Computed values

1. V4Mo2C5 [C2/m, #12]: GGA-PBEsol formation energy per atom -0.45 eV per atom
2. BiGaGe2Te6 [R3]: r2SCAN+rVV10 formation energy per atom -0.17 eV per atom
3. karrooite (MgTi2O5), treated as non-magnetic: r2SCAN+U formation energy per atom -3.27 eV per atom [measured: MgTi2O5 (Cmcm): formation enthalpy = -2509 kJ/mol (298 K, NIST-JANAF thermochemical tables)]
4. VIrSi [F-43m, #216]: r2SCAN meta-GGA formation energy per atom -0.74 eV per atom
5. MoSCl [F-43m]: r2SCAN+rVV10 formation energy per atom -1.14 eV per atom
6. MgMn4S5 [R-3m, #166]: r2SCAN meta-GGA formation energy per atom -1.19 eV per atom
7. SrIr2O6 [C2/m]: r2SCAN meta-GGA formation energy per atom -1.40 eV per atom
8. TlTe3 [Im-3m, #229]: r2SCAN+rVV10 formation energy per atom -0.08 eV per atom
9. AlTi4N5 [P3m1, #156]: r2SCAN meta-GGA formation energy per atom -1.75 eV per atom
10. SrCaScN2 [P3m1]: r2SCAN meta-GGA formation energy per atom -1.20 eV per atom
11. NaPd3Se4 [Pm-3n, #223]: r2SCAN meta-GGA formation energy per atom -0.45 eV per atom
12. ZnPd3O7 [Pnma, #62]: r2SCAN meta-GGA formation energy per atom -0.65 eV per atom
13. Ca2PtInGaAs3 [P-6m2, #187]: r2SCAN+rVV10 formation energy per atom -0.87 eV per atom
14. Sr2AgCu2V3O12 [C2/c]: r2SCAN+U formation energy per atom -2.19 eV per atom
15. TlCu3In6GeSe13 [R3, #146]: r2SCAN+rVV10 formation energy per atom -0.53 eV per atom
16. CsRbBi2 [P2_12_12_1, #19]: r2SCAN meta-GGA formation energy per atom -0.51 eV per atom
17. K2BaYSe3I [P2_1/m, #11]: r2SCAN meta-GGA formation energy per atom -1.98 eV per atom
18. TiV2C3 [P2_1/m, #11]: GGA-PBEsol formation energy per atom -0.66 eV per atom
19. KYO2 [R-3m, #166]: GGA-PBEsol formation energy per atom -2.83 eV per atom
20. rock-salt GeS: r2SCAN+D4 formation energy per atom -0.17 eV per atom [measured: GeS (Pnma): formation enthalpy = -69 kJ/mol, or -0.358 eV/atom (298 K)]
21. Be3P2 [P4_2/mcm, #132]: r2SCAN meta-GGA formation energy per atom -0.28 eV per atom
22. Y4ZrN3Cl4 [R-3m, #166]: r2SCAN+D4 formation energy per atom -2.23 eV per atom
23. NpMn2 [Fd-3m]: r2SCAN meta-GGA formation energy per atom -0.02 eV per atom
24. La3Sm9Sc7Ga9Al3SbO48 [R3]: r2SCAN meta-GGA formation energy per atom -3.25 eV per atom
25. Mg5ZnSb4 [P3m1, #156]: r2SCAN meta-GGA formation energy per atom -0.41 eV per atom
26. BeAl2SiS6 [Cmc2_1, #36]: HSE06+D3 formation energy per atom -0.93 eV per atom
27. B19 MoRh [Pmma]: r2SCAN meta-GGA formation energy per atom -0.19 eV per atom
28. Na2ZrO3 [C2/m], no spin: r2SCAN+U formation energy per atom -2.88 eV per atom [measured: Na2ZrO3 (C2/c): formation enthalpy = -1686 kJ/mol (powder, 298.15 K, hydrofluoric-acid solution calorimetry)]
29. TbSb2 [Cmce]: r2SCAN+rVV10 formation energy per atom -0.91 eV per atom
30. Gd2Fe3Ni7 [Cmmm, #65]: r2SCAN meta-GGA formation energy per atom -0.21 eV per atom
31. PON [Cc, #9]: r2SCAN meta-GGA formation energy per atom -1.28 eV per atom [measured: PON (alloy, I-42d): formation enthalpy = -371.7 kJ/mol (298 K, high-temperature solution calorimetry in sodium molybdate melt)]
32. Mo5SiP4 [P-6m2]: r2SCAN meta-GGA formation energy per atom -0.63 eV per atom